Task: estimate the r2SCAN result for a substitutional phosphorus impurity at the selenium site in thallium gold selenide TlAuSe [C2/m, No. 12] (1-in-12 replacement).
Answer: energy of substitution 1.49 eV

Task: estimate the vdW-DF-cx result for the (001) surface of Ag$_4$Cu$_3$ intermetallic [C2/m, No. 12] (22.6 Å thin film).
Answer: DOS near E$_F$ (about ±0.2 eV) 0.294 states/eV per atom

Q: What does SCAN+rVV10 give for a substitutional gold impurity at the copper site in silver copper fluoride AgCuF$_6$ [R-3, No. 148] (1-in-4 replacement) (remark: doubtful: it includes the strain energy of another functional's geometry)?
A: The energy of substitution is -1.30 eV.

Task: estimate the r2SCAN result for the (010) surface of LaRu2B2 [Fddd] (4.5 Å film).
Answer: γ$_{surf}$ 1.84 J/m^2

Task: estimate the r2SCAN result for a neutral missing palladium atom in cobalt palladium germanide CoPdGe$_4$ [R-3m, No. 166] (calculated in a cell of 24 atoms).
Answer: mean outward relaxation of the nearest neighbours around the defect -0.073 angstrom and max. displacement of host atoms 0.307 angstrom

Q: What does EAM (force field) give for the (110) surface of TaCoCuAl intermetallic [F-43m, No. 216] (10.5 Å thin film)?
A: The γ$_{surf}$ is 1.30 J/m^2.

Q: What does r2SCAN give for the calcium silver arsenide CaAgAs [P-62m, No. 189]?
A: The length of lattice vector a is 7.208 angstrom, the c is 4.286 angstrom, the volumetric mass density is 5.757 g/cm3, the mean nearest-neighbour distance is 2.833 angstrom and the avg. distance from As to its 9 NNs is 2.921 angstrom.
Experimentally, it has a = 7.208, c = 4.27 Å (powder XRD).

Q: What does PBEsol give for Mn6Fe4CoGe [Amm2]?
A: The avg. distance from Fe to its 8 NNs is 2.423 angstrom.

Task: estimate the TASK result for a substitutional antimony impurity at the selenium site (next to 5 Ba and 1 Ca) in ordered Ba$_{0.75}$Ca$_{0.25}$Se [Cmmm, No. 65] (1-in-16 replacement).
Answer: total magnetization of the cell 1 μ_B and highest spin magnetic moment among all atomic sites 0.305 μ_B

Q: What does HSE06 give for a substitutional iron impurity at the gallium site in wolframite-type GaTaO$_4$ [P2/c, No. 13] (1-in-4 replacement)?
A: The calculated largest gap near E$_F$ is 3.946 eV, the calculated energy of the lowest unoccupied state relative to the highest occupied state is 3.946 eV, the total magnetization of the cell is 5 μ_B and the highest spin magnetic moment among all atomic sites is 4.176 μ_B.
When undoped GaTaO4 (P2/c) is measured, the band gap is 4.61 eV (powder, diffuse reflectance).

Task: estimate the PBEsol result for a film, in (110) orientation, of MgY$_2$Au intermetallic (around 8 Å in thickness).
Answer: calculated electronic band gap 0.00 eV

Task: estimate the HSE06 result for SrMn2Sb2 [P-3m1].
Answer: calculated largest gap near E$_F$ 0.900 eV, calculated energy of the lowest unoccupied state relative to the highest occupied state 0.900 eV and highest spin magnetic moment among all atomic sites 4.407 μ_B

Task: estimate the DD-r2SCANH result for a neutral missing sulfur atom (site 3 of 3) in In$_8$Te$_2$Se$_3$S$_3$ [Pm, No. 6] (calculated in a cell of 32 atoms).
Answer: calculated largest gap near E$_F$ 0.998 eV and calculated energy of the lowest unoccupied state relative to the highest occupied state 0.998 eV

Q: What does r2SCAN+rVV10 give for a substitutional phosphorus impurity at the nitrogen site (next to 6 Hf) in Hf$_3$ZrCN$_2$ [R3m, No. 160] (1-in-8 replacement)?
A: The DOS near E$_F$ (about ±0.4 eV) is 0.437 states/eV per atom.

Task: estimate the r2SCAN result for a neutral tantalum-on-lanthanum antisite (site 2 of 2) in potassium lanthanum tantalum oxide KLa$_2$TaO$_6$ [R3, No. 146] (calculated in a cell of 30 atoms).
Answer: mean outward relaxation of the nearest neighbours around the defect -0.300 angstrom and max. displacement of host atoms 0.535 angstrom

Q: What does rVV10 give for AgP$_2$F$_{12}$ [P-1, No. 2]?
A: The K$_0$ is 19 GPa.

Task: estimate the PET-MAD-S 1.6 (machine-learned potential) result for TaCu2Zn3 [P4/mmm].
Answer: volume 13.5 Å³/atom

Task: estimate the r2SCAN+rVV10 result for a sheet of MgI2 [R-3m] (3 layers).
Answer: electron effective mass 0.40 m₀

Q: What does HSE06 give for a neutral missing aluminum atom (site 5 of 6) in Ir$_3$RhAl$_6$ intermetallic [P3m1, No. 156] (calculated in a cell of 30 atoms)?
A: The DOS near E$_F$ (about ±0.4 eV) is 0.409 states/eV per atom.

Task: estimate the HSE06 result for Cs2V5O13 [I4mm] (remark: doubtful).
Answer: calculated largest gap near E$_F$ 2.209 eV

Q: What does SevenNet-0 (machine-learned potential) give for a neutral missing oxygen atom (site 2 of 6) in ordered Mg$_{0.5}$Zn$_{0.5}$O [Pmm2, No. 25] (32-site supercell, all Δμ = 0 relative to the elemental phases)?
A: The E$_f$ is 4.98 eV.

Task: estimate the r2SCAN result for a neutral missing magnesium atom (next to 2 Mg and 6 Zn) in Mg$_4$Zn$_3$ intermetallic [R-3, No. 148] (calculated in a cell of 28 atoms).
Answer: mean outward relaxation of the nearest neighbours around the defect -0.412 angstrom and max. displacement of host atoms 0.491 angstrom

Task: estimate the LDA result for neutral interstitial silicon in Si$_7$C$_5$Ge$_2$ [Imm2, No. 44] (28-site supercell, all Δμ = 0 relative to the elemental phases) (remark: doubtful: it includes the strain energy of another functional's geometry).
Answer: E$_f$ 2.49 eV

Q: What does rigid-ion Morse (force field) give for orthorhombic CaTiO$_3$?
A: The volume is 11.2 Å³/atom.
In the lab, it shows a volume of 11.18 Å³/atom (diffraction).

Q: What does PBEsol give for a substitutional boron impurity at the zinc site in cadmium mercury zinc sulfide CdHg$_2$ZnS$_4$ [I-42m, No. 121] (1-in-4 replacement)?
A: The energy of substitution is 2.03 eV.

Task: estimate the SCAN+rVV10 result for the (010) surface of BaPt2InSn [P21/m] (9.3 Å film).
Answer: calculated electronic band gap 0.00 eV

Task: estimate the LDA result for K2AgVS4 [C2/c].
Answer: calculated largest gap near E$_F$ 1.242 eV and calculated energy of the lowest unoccupied state relative to the highest occupied state 1.242 eV

Task: estimate the PBEsol result for the (110) surface of Sc$_4$ZrNi$_5$ intermetallic [P4/mmm, No. 123] (4.4 Å thin film).
Answer: DOS near E$_F$ (about ±0.2 eV) 0.870 states/eV per atom

Task: estimate the r2SCAN+rVV10 result for a substitutional arsenic impurity at the tungsten site in 2H-WTe$_2$ (1-in-8 replacement).
Answer: length of lattice vector a 3.590 angstrom, c 14.19 angstrom, mean distance between the dopant and its 6 nearest neighbours 2.745 angstrom and ΔV$_{atom}$/V$_{atom}$ 2.685 %

Q: What does LDA give for the (100) surface of YbCu2Si2 [I4/mmm] (5.9 Å film)?
A: The DOS near E$_F$ (about ±0.2 eV) is 0.437 states/eV per atom.

Task: estimate the r2SCAN result for CaGa2SiN4 [I-42m].
Answer: hole eff. mass (directional harmonic avg.) 1.028 m₀

Q: What does PET-OMAD-S (machine-learned potential) give for a neutral interstitial krypton atom in La$_2$Pd$_6$BSn [C2/m, No. 12] (30-site supercell, all Δμ = 0 relative to the elemental phases)?
A: The E$_f$ is 3.71 eV.